Task: estimate the HSE06 hybrid DFT result for BaAu2SnTe2Se2 (C2).
Answer: calculated band gap 1.39 eV

Task: estimate the HISS result for trigonal BiF6HgLi (P3, no. 143).
Answer: calculated band gap 5.50 eV

Task: estimate the HSE06 hybrid DFT result for orthorhombic C2N2Nb3Ti (Pmm2, no. 25).
Answer: calculated band gap 0.00 eV

Task: estimate the optB86b-vdW result for trigonal Ge6STe5 (P-3m1, no. 164).
Answer: calculated band gap 0.28 eV

Q: What does DFT (PBEsol) give for cubic perovskite BaMoO3?
A: The calculated band gap is 0.00 eV.

As measured, unstrained MgSe (zincblende, F-43m) has a band gap of 4.0 eV.
Task: estimate the TM result for zinc-blende MgSe (-1.2% biaxial strain in the (111) plane).
Answer: calculated band gap 2.97 eV

Task: estimate the GAM result for Cd4MgTe5 (R-3m).
Answer: calculated band gap 0.00 eV

Task: estimate the HSE03 result for rhombohedral AgAu3Zn4 (R-3m, no. 166) (+1.12% shear strain between [0001] and [11-20]).
Answer: calculated band gap 0.00 eV

Task: estimate the DFT-LDA result for trigonal Al3Cu2Ti3 (P3m1, no. 156).
Answer: calculated band gap 0.00 eV

Task: estimate the SCAN+rVV10 result for Cs3Rb5Te4 (Pm).
Answer: calculated band gap 2.13 eV

Q: What does PBEsol+DMFT give for cubic Ni2O4Si (Fd-3m, no. 227) (+1.6% biaxial strain in the (110) plane)?
A: The calculated band gap is 5.37 eV.

Q: What does BEEF-vdW give for tetragonal HfN2OZr (I4mm, no. 107) (+0.5% uniaxial strain along [110])?
A: The calculated band gap is 1.82 eV.

Q: What does DFT (PBEsol) give for In2AlN3 (P3m1) (at 15 GPa)?
A: The calculated band gap is 0.49 eV.

Q: What does HSE06 hybrid DFT give for Y2AsN (P4/mmm) (at 10 GPa)?
A: The calculated band gap is 0.00 eV.

Q: What does HSE06 hybrid DFT give for rhombohedral Al3CuNbTa (R3m, no. 160) (-2% uniaxial strain along [1-100])?
A: The calculated band gap is 0.00 eV.

As measured, LiO3Ta (R3c) at ambient pressure has a band gap of 4.5 eV (UV absorption edge).
Task: estimate the DFT (PBEsol) result for ferroelectric LiO3Ta (R3c, no. 161) (at 10 GPa).
Answer: calculated band gap 4.04 eV